DFT results

DFT-HSE06 gives MnLi<sub>2</sub>Na<sub>4</sub>Cl<sub>8</sub> (I4/mmm, #139) a calculated largest energy gap near the Fermi level of 5.338 eV, a calculated energy separation between the highest filled and lowest empty states of 5.338 eV and a highest spin moment of any atom of 4.507 μ_B.
DFT-HSE06 predicts that In<sub>2</sub>Sc<sub>4</sub>Y<sub>2</sub>CN<sub>7</sub> (I-42m, #121) (intermediate defect pair) (remark: doubtful) has a calculated largest energy gap near the Fermi level of 1.077 eV, a M<sub>tot</sub> per cell of 0.250 μ_B and a highest spin moment of any atom of 0.062 μ_B.
Experimentally, HfTiO4 (orthorhombic, Pbcn) has an optical gap of 3.42 eV (nanostructure, nanocrystalline sputtered film, allowed indirect transition, optical transmission). WC gives hafnium titanate (HfTiO<sub>4</sub>) (P-42<sub>1</sub>m, #113) a calculated largest energy gap near the Fermi level of 2.344 eV and a calculated energy separation between the highest filled and lowest empty states of 2.344 eV.
In experiments on undoped MgO (magnesia, Fm-3m), the band gap is 7.8 eV. DFT-PBE predicts that a neutral vacant Mg site (Va<sub>Mg</sub>) in rock salt magnesium monoxide (54-site supercell) has a calculated largest energy gap near the Fermi level of 4.509 eV and a calculated energy separation between the highest filled and lowest empty states of 0.000 eV.
rSCAN gives a neutral rubidium-on-potassium antisite in Au3Rb2KSb2 (No. 166) (supercell size: 32 atoms) a calculated largest energy gap near the Fermi level of 1.272 eV and a calculated energy separation between the highest filled and lowest empty states of 1.272 eV.
In experiments on Si (Fd-3m), the band gap is 1.1 eV (diamond structure, 0 K). PBE+D2 gives diamond cubic elemental silicon a calculated largest energy gap near the Fermi level of 0.618 eV and a calculated energy separation between the highest filled and lowest empty states of 0.618 eV.
PBEsol0 predicts that a neutral Ti vacancy in Ba4Ti2PtO10 (Cmce) (34-atom cell) (remark: doubtful: the k-mesh, or the interpolation on it, may be too coarse) has a calculated largest energy gap near the Fermi level of 1.750 eV, a calculated energy separation between the highest filled and lowest empty states of 0.000 eV, a M<sub>tot</sub> per cell of 2 μ_B and a highest spin moment of any atom of 0.867 μ_B.
Measurements on ZnMgO2 (alloy, P63mc) find a band gap of 4.5 eV (film). DFT-PBE gives ZnMgO<sub>2</sub> (R-3m, #166) a calculated largest energy gap near the Fermi level of 2.065 eV and a calculated energy separation between the highest filled and lowest empty states of 2.065 eV.
Measurements on Zn2MgO3 (alloy, P63mc) find a band gap of 3.99 eV (film, optical transmission). DFT-HSE06 gives a neutral vacant O site (Va<sub>O</sub>) (site 2 of 6) in Zn<sub>2</sub>MgO<sub>3</sub> (Cm, #8) (36-site supercell) a calculated largest energy gap near the Fermi level of 2.762 eV and a calculated energy separation between the highest filled and lowest empty states of 2.762 eV.
When undoped SiSe2 (phase not stated) is measured, the band gap is 2.4 eV. PBE+D3(BJ) predicts that a neutral F interstitial (F<sub>i</sub>) in silicon(IV) selenide (SiSe<sub>2</sub>) (Ibam, #72) (36-site supercell) (remark: doubtful: the moment doesn't fit the electron count, so bands are partly filled on this k-mesh) has a calculated largest energy gap near the Fermi level of 1.408 eV and a calculated energy separation between the highest filled and lowest empty states of 0.000 eV.
AM05 predicts that ScInN2 (P3m1) has a calculated largest energy gap near the Fermi level of 1.084 eV and a calculated energy separation between the highest filled and lowest empty states of 1.084 eV.
Experimentally, Al0.2In0.8P (P63mc) has a band gap of 1.8 eV (nanostructure, 300 K, broad cathodoluminescence peak assigned to the shell). rVV10 predicts that AlIn<sub>4</sub>P<sub>5</sub> (R3m, #160) has a calculated largest energy gap near the Fermi level of 0.873 eV and a calculated energy separation between the highest filled and lowest empty states of 0.873 eV.
HSE03 gives Ga substituting for Sn (Ga<sub>Sn</sub>) in inverse spinel magnesium orthostannate (Imma, #74) (on 1 of 4 sublattice sites) a calculated largest energy gap near the Fermi level of 3.519 eV, a calculated energy separation between the highest filled and lowest empty states of 0.000 eV, a M<sub>tot</sub> per cell of 1 μ_B and a highest spin moment of any atom of 0.302 μ_B.
As measured, undoped ZnSnO3 (R-3) has an optical gap of 3.7 eV (at an unstated temperature, by optical absorption). DFT (LDA) predicts that In substituting for Sn (In<sub>Sn</sub>) in zinc tin trioxide (ZnSnO<sub>3</sub>) (R32, #155) (on 1 of 8 sublattice sites) has a calculated largest energy gap near the Fermi level of 1.245 eV and a calculated energy separation between the highest filled and lowest empty states of 0.000 eV.
PBE0@PBE gives N substituting for O (N<sub>O</sub>) (next to 1 Pd) in PdSr<sub>2</sub>O<sub>3</sub> (Immm, #71) (on 1 of 15 sublattice sites) a calculated largest energy gap near the Fermi level of 2.270 eV, a calculated energy separation between the highest filled and lowest empty states of 2.270 eV, a M<sub>tot</sub> per cell of 1.002 μ_B and a highest spin moment of any atom of 0.217 μ_B.
DFT-HSE06 gives a neutral Se vacancy (site 2 of 3) in SnGe3SSe3 (R3m) (32-atom cell) a calculated largest energy gap near the Fermi level of 0.483 eV and a calculated energy separation between the highest filled and lowest empty states of 0.000 eV.